Calculated properties

tetragonal HfO$_{2}$ (P4$_{2}$/nmc); PBE; theoretical energy gap: 4.75 eV [experimental value: HfO2 (P21/c): band gap = 5.9 eV]
cubic La$_{2}$CoMnO$_{6}$ (Fm$\bar{3}$m); PBE; magnetic moment: 0.41 μ_B/atom [experimental value: La2CoMnO6 (P21/c): saturation moment per atom = 0.568 μB (powder, 5 K, vibrating-sample magnetometry at 5 T)]
SnReSe4 (P-3m1); rev-vdW-DF2; volume: 23.2 A^3/atom
thortveitite-type Cd$_{2}$As$_{2}$O$_{7}$; CHGNet 0.3.0 (machine-learned potential); volume: 14.5 A^3/atom [experimental value: volume = 13.55 Å³/atom (293 K, diffraction)]
orthorhombic PbZnSeTe (Pmm2); PET-OMat-S+D3(BJ) (machine-learned potential); volume: 29.3 A^3/atom
trigonal HfTe$_{2}$ (P$\bar{3}$m1); LDA; density of states N(E) averaged over approximately E$_{F}$ ± 0.2 eV: 0.310 states/eV per atom; ⟨v$_{F}$⟩: 5.627 10⁵ m/s
trigonal CdZn$_{3}$SeTe$_{3}$ (P3m1); PBEsol; lowest zone-centre optic mode frequency (negative when imaginary): 27.34 cm-1
Sr2HfZrO6 (C2/m); r2SCAN; formation energy from the elements: -3.69 eV atom⁻¹
smithsonite (ZnCO$_{3}$), biaxial ε$_{∥}$ = +0.5%, (0001) plane; PBEsol; lattice parameter a: 4.688 Å; lattice constant c: 14.80 Å; density: 4.433 g/cc; ⟨d$_{NN}$⟩: 1.458 Å; shortest center-to-vertex distance in the Zn coordination polyhedron: 2.111 Å; distance from zinc to the furthest atom in its first coordination sphere: 2.111 Å [experimental value: unstrained ZnCO3 (smithsonite, R-3c): a = 4.653, c = 15.026 Å; unstrained ZnCO3 (trigonal, R-3c): density = 4.44 g/cm³ (298 K)]
monoclinic Hf$_{3}$MoTi$_{2}$N$_{6}$ (C2/m); PET-OMAD-S (machine-learned potential); formation energy from the elements: -1.66 eV atom⁻¹
P (Cmce); PBE+D3(BJ); volume: 17.6 A^3/atom [experimental value: volume = 19.03 Å³/atom (293 K, diffraction)]
monoclinic PtNi$_{3}$ (C2/m), ferromagnetic; PBE; lattice parameter a: 16.79 Å; lattice constant b: 2.646 Å; lattice constant c: 4.430 Å; density: 12.56 g/cc; ⟨d$_{NN}$⟩: 2.551 Å; conventional unit cell angle β: 94.08 degrees
Cu2ZnSnO4 (P-3m1); MACE-MPA-0 (machine-learned potential); K$_{0}$: 114 GPa
calcite-type GaBO3 (R-3c), -1.5% uniaxial strain along [1-100], other dimensions held; PET-OMAD-S (machine-learned potential); E(ε) − E(0): 2.551 meV/atom; uniaxial tensile stress (negative in compression): -6.388 GPa
monoclinic TaVO$_{5}$ (Pm), under 4.5 GPa; HSE06; theoretical energy gap: 2.24 eV
rhombohedral ScInGa$_{2}$O$_{6}$ (R3), [1$\bar{1}$00] axis strained uniaxially by +1%; PBEsol; ⟨ε$_{⊥}$⟩: -0.343 %